When BaYAg4 [C2/m] is calculated with HSE06, the density of states within about 0.4 eV of the Fermi level is 0.527 states/eV per atom.
When cubic ordered Ba$_{0.25}$Sr$_{0.75}$O [Pm-3m, no. 221] ((001) in-plane biaxial strain of -2%) is calculated with optB88-vdW, the lowest optical phonon at the zone centre (negative if imaginary) is 36.42 cm⁻¹.
We ran HISS on cubic Ag$_{3}$AsSe$_{4}$ [P-43m, no. 215] ((111) in-plane biaxial strain of -2.4%) (remark: doubtful) and found that its theoretical smallest direct gap is 1.160 eV.
When tetragonal NbPt$_{6}$Ga [P4/mmm, no. 123] is calculated with PBEsol, the lowest optical phonon at the zone centre (negative if imaginary) is 78.34 cm⁻¹.
Experiment gives unstrained Cu2ZnSnS4 (I-42m) a thermal conductivity of 3 W/(m K) (300 K, measured total conductivity of a poor electrical conductor). We ran PBEsol on stannite copper zinc tin sulphide ([100] axis strained uniaxially by +1.5%) and found that its lowest optical phonon at the zone centre (negative if imaginary) is 72.11 cm⁻¹, its mean lattice thermal conductivity at 300 K is 12.85 W/(m K), its lattice thermal conductivity across the c axis at 300 K is 13.56 W/(m K), its lattice thermal conductivity along the c axis at 300 K is 11.43 W/(m K) and its mean lattice thermal conductivity at 300 K with a single isotope of each element is 13.11 W/(m K).
We ran PBEsol on hexagonal PtAuAg$_{2}$ [P-6m2, no. 187] and found that its lowest optical phonon at the zone centre (negative if imaginary) is 38.17 cm⁻¹, its resistivity from phonons at 300 K (in the basal plane) is 3.008 μΩ cm, its resistivity from phonons at 300 K (along c) is 4.271 μΩ cm, its electron-phonon coupling constant λ is 0.179 and its electrons' mean free path at 300 K is 34.87 nm.
We ran PET-OMat-S (machine-learned potential) on tetragonal CuAgHgGeS$_{4}$ [I-4, no. 82] and found that its formation energy is -0.26 eV/atom.
We ran SevenNet-0 (machine-learned potential) on tetragonal Zn$_{3}$BeN$_{2}$O [P4/mmm, no. 123] and found that its volume is 10.3 Å³/atom.